* orthorhombic Mg2ScNbO6 (Pmm2, no. 25): SevenNet-0 (machine-learned potential) (remark: without LO-TO splitting) maximum zone-center phonon frequency (no LO-TO splitting) 857 1/cm
* trigonal CdHgZnS3 (P3m1, no. 156), -2.4% equibiaxial strain in (0001): Stillinger-Weber (force field) (remark: without LO-TO splitting) maximum zone-center phonon frequency (no LO-TO splitting) 454 1/cm
* orthorhombic BiSeBr (Pnma, no. 62), at the lattice parameters of BiSBr: r²SCAN+D3(BJ) (remark: without LO-TO splitting) maximum zone-center phonon frequency (no LO-TO splitting) 197 1/cm [experiment: BiSeBr (Pnma): highest zone-centre phonon = 180 cm⁻¹ (film, Raman)]
* trigonal TaSSe (P3m1, no. 156), at the lattice parameters of HfSSe: PBE+D3(BJ) (remark: without LO-TO splitting) maximum zone-center phonon frequency (no LO-TO splitting) 309 1/cm